First-principles data

Task: estimate the hybrid DFT (HSE06) result for Ru₂As₃P (Pm, No. 6).
Answer: formation energy -0.66 eV per atom

Measurements on AlSb (F-43m) find a formation enthalpy of -50.4 kJ/mol.
Q: What does r2SCAN-L give for AlSb (P63/mmc)?
A: The formation energy is 0.02 eV per atom.